Compound & Space group & Case & observed & Method & Theoretical band gap [eV] \\
\hline
cubic PbHfSr$_{2}$O$_{6}$ & Fm$\bar{3}$m, cubic & - & - & GW (G0W0@PBE) & 3.70 \\
Cd3SSeTe & P3m1 & on the lattice of Hg3SSeTe & - & DFT-HSE06 & 0.79 \\
Ta2WCo9 & R3m & -0.75% uniaxial strain along [0001] & - & WC & 0.00 \\
MoTaTe$_{4}$ & - & freestanding sheet & - & rev-vdW-DF2 & 0.00 \\
Ti6IrAu & Pm-3 & - & - & WC & 0.00 \\
GaAlO3 & R-3 & -0.8% biaxial strain in the (0001) plane & GaAlO3 (alloy, R-3c): band gap 6.45 eV (film, XPS energy-loss onset) & DFT-PBE & 3.91 \\
InAl2N3 & P3m1 & - & - & PBE0 & 2.92 \\
tetragonal GeSc$_{2}$Se$_{2}$Te$_{2}$ & I$\bar{4}$m2, tetragonal & -2% biaxial strain in the (001) plane & - & mBJ & 0.51 \\
ordered NiSe$_{0.5}$Te$_{0.5}$ & - & freestanding sheet & - & DFT-PBE & 0.00 \\
monoclinic Mo$_{3}$TaS$_{7}$Te & Cm, monoclinic & -1.5% biaxial strain in the (100) plane & - & PBE+D3(BJ) & 0.00 \\
rhombohedral graphite (carbon) & - & - & C (diamond, Fd-3m): band gap 5.5 eV & DFT (LDA) & 0.00 \\
RbRu2Ge2 & Fddd & +2% biaxial strain in the (100) plane & - & DFT-PBE & 0.00 \\
cubic Ca$_{2}$SbPO$_{6}$ & Fm$\bar{3}$m, cubic & - & - & PBE0@PBE & 3.72 \\
rhombohedral cesium triiodogermanate & - & +1% biaxial strain in the (11-20) plane & unstrained CsGeI3 (R3m): band gap 1.74 eV (300 K, band-edge photoluminescence peak) & HSE06@PBE & 1.12 \\
orthorhombic Ni$_{9}$Fe$_{2}$Mn & Cmmm, orthorhombic & +1.5% biaxial strain in the (100) plane & - & DFT-PBEsol & 0.00 \\
tetragonal SnZnLi$_{2}$S$_{4}$ & I$\bar{4}$, tetragonal & - & SnZnLi2S4 (Pc): band gap 2.87 eV (powder, diffuse reflectance) & HSE06@PBE & 3.15 \\
rutile titanium(IV) oxide & P4$_{2}$/mnm, tetragonal & -0.75% biaxial strain in the (100) plane & unstrained TiO2 (rutile, P42/mnm): band gap 3.05 eV (approximate) & DFT-PBE & 1.89 \\
AlB2-type LuB2 & P6/mmm & -0.5% biaxial strain in the (0001) plane & - & DFT (LDA) & 0.00 \\
hexagonal ZnAu$_{5}$Pt$_{6}$ & P$\bar{6}$m2, hexagonal & +1.6% biaxial strain in the (10-10) plane & - & DFT-PBEsol & 0.00 \\
trigonal ordered NaGaSe$_{1.5}$Te$_{0.5}$ & P3m1, trigonal & on the lattice of In2Ga2Se3Te & - & PBEsol+D3(BJ) & 0.00 \\
InGaPAs & P3m1 & +2.4% biaxial strain in the (0001) plane & - & DFT-HSE06 & 0.52 \\
Hf2WSiC4 & P3m1 & at 6 GPa & - & DFT-PBE & 0.00 \\
tetragonal PbCsBr$_{2}$I & P4/mmm, tetragonal & -0.8% biaxial strain in the (100) plane & - & SCAN & 1.48 \\
IrNi2Cu2Al5 & Cm & - & - & vdW-DF-cx & 0.00 \\